| Crystal | Symmetry | System | Method | Remark | Result | experiment |
|---|---|---|---|---|---|---|
| orthorhombic Al$_5$Ru$_6$Ta | #65 | - | HSE06 hybrid DFT | - | theoretical band gap E$_g$ 0.00 eV | - |
| rhombohedral VS$_2$H | #160 | +3% uniaxial strain along [1-100] | rVV10 | - | volume per atom 13.8 Å³ per atom | - |
| tetragonal TlNi$_5$P | #123 | - | r2SCAN+rVV10 | - | formation energy from the elements -0.17 eV/atom | - |
| FeMnO3 | P21/m | - | DFT (PBEsol) | - | mean radius of the first coordination shell around the oxygen site 2.012 Å | - |
| rhombohedral Pb$_2$Ir$_3$Co$_3$Ca$_4$ | #166 | +1% biaxial strain in the (0001) plane | PBEsol+DMFT | - | largest paramagnetic-state d-shell local moment at long times 1.153 Bohr magnetons; largest instantaneous d-shell moment m$_{inst}$ 1.671 Bohr magnetons; quasiparticle mass renormalization 3.515 | - |
| tetragonal CdPt$_8$ | #139 | - | DFT (PBEsol) | - | theoretical band gap E$_g$ 0.00 eV | - |
| tetragonal Cr$_3$WTi$_2$ | #123 | - | BEEF-vdW | - | net magnetic moment μ 0.24 μB per atom | - |
| cubic IrBa$_2$C$_6$ | #225 | - | DFT (PBEsol) | - | theoretical band gap E$_g$ 0.00 eV | - |
| NbRuCu | I4mm | - | HSE06 hybrid DFT | - | N(E) within ~0.2 eV of E$_F$ 0.278 states/eV per atom; mean carrier speed at the Fermi energy 3.273 10⁵ m/s | - |
| trigonal Al$_6$Cu$_3$Ru | #156 | - | PET-MAD-S 1.6 (machine-learned potential) | - | volume per atom 14.8 Å³ per atom | - |
| monoclinic Ba$_2$SiSSe$_3$ | #11 | - | HSE06 hybrid DFT | - | cell parameter a 6.965 Å; lattice parameter b 7.045 Å; c 9.133 Å; calculated density 4.467 g/cm³; avg. NN distance r$_{NN}$ 2.502 Å; β (conventional cell) 108.5 degrees | - |
| Rb2HgSe2 | C2/m | on the lattice of Cs2HgSe2 | r2SCAN meta-GGA | - | m$_h$* (harmonic average over directions) 1.251 m0 | - |
| 2H-CuAlO2 | P63/mmc | - | r2SCAN meta-GGA | - | volume per atom 9.9 Å³ per atom | volume 9.99 Å³/atom (diffraction) |
| trigonal Sc$_2$YS$_3$ | #164 | - | HSE12s | - | N(E) within ~0.2 eV of E$_F$ 0.433 states/eV per atom | - |
| rhombohedral Zr$_4$C$_3$P | #166 | - | DFT (PBEsol) | - | theoretical band gap E$_g$ 0.00 eV | - |
| trigonal Co$_2$BiF$_9$ | #150 | - | PBEsol+DMFT | - | largest paramagnetic-state d-shell local moment at long times 3.812 Bohr magnetons; largest instantaneous d-shell moment m$_{inst}$ 3.834 Bohr magnetons | - |
| Mg3RuPd2InGe2 | Amm2 | - | PET-MAD-S 1.6 (machine-learned potential) | - | K$_0$ 94 GPa | - |
| IrZn2Cu4 | R3m | - | r2SCAN meta-GGA | - | N(E) within ~0.2 eV of E$_F$ 0.417 states/eV per atom | - |
| cubic AsSb | #225 | - | HSE12s | - | theoretical band gap E$_g$ 0.00 eV | AsSb (R3m): band gap 0 eV (metallic, no gap) |
| rhombohedral Mn$_3$Sn$_2$S$_3$Se$_2$ | #160 | - | PBEsol+DMFT | - | theoretical band gap E$_g$ 0.35 eV | - |
| monoclinic AlLaSe$_2$ | #8 | at 6 GPa | DFT (PBEsol) | doubtful: the gap is so narrow that the bands may be crossed or inverted | theoretical minimum vertical band gap 0.471 eV | - |
| hexagonal AgCuBa$_2$Sb$_2$ | #187 | +2% uniaxial strain along [11-20] | HSE06 hybrid DFT | - | theoretical minimum vertical band gap 0.944 eV; total energy per atom referenced to zero strain 3.290 meV/atom; uniaxial stress (+ tensile, − compressive) 1.635 GPa | - |
| hexagonal Ga$_4$Rh$_2$Zr$_3$ | #174 | at 4 GPa | vdW-DF3-opt1 | - | N(E) within ~0.2 eV of E$_F$ 0.343 states/eV per atom | - |
| trigonal PdIrSrO$_6$ | #149 | - | HSE06 hybrid DFT | doubtful: it includes the strain energy of another functional's geometry | formation energy from the elements -1.06 eV/atom | - |
| YSb2O4Cl | P4/mmm | - | revPBE0 | - | theoretical band gap E$_g$ 2.44 eV | - |
| Cu2CdSnTe4 | I-42m | +1% uniaxial strain along [110] | DFT (PBEsol) | - | volume per atom 29.4 Å³ per atom | - |
| beta-lutetium pyrosilicate | - | at 3 GPa | Hartree-Fock | - | theoretical band gap E$_g$ 15.09 eV | Lu2Si2O7 (C2/m) at ambient pressure: optical gap 7.15 eV (10 K, exciton peak in synchrotron VUV luminescence excitation) |
| rhombohedral C$_5$N$_4$ | #161 | at 3 GPa | PBEsol+D3(BJ) | - | volume per atom 11.4 Å³ per atom | - |
| orthorhombic bismuth sulfide | #56 | +0.8% biaxial strain in the (001) plane | HSE06 hybrid DFT | - | theoretical minimum vertical band gap 2.480 eV | Bi2S3 (Pnma): smallest direct gap 1.7 eV (electrodeposited film) |
| tetragonal PtTiGe | #129 | +1.5% biaxial strain in the (001) plane | r2SCAN meta-GGA | - | cell parameter a 4.471 Å; c 5.635 Å; calculated density 9.305 g/cm³; avg. NN distance r$_{NN}$ 2.621 Å; smallest first-neighbour distance of titanium 2.573 Å; maximum first-shell bond length around titanium 3.161 Å | - |
| LaPd5 | F-43m | - | SevenNet-0 (machine-learned potential) | - | K$_0$ 115 GPa | - |
| delafossite copper indium oxide | - | -1.5% uniaxial strain along [1-100], other dimensions held | DFT (PBEsol) | - | lowest Γ-point phonon frequency excluding acoustic modes (imaginary reported as negative) 124.4 cm-1 | - |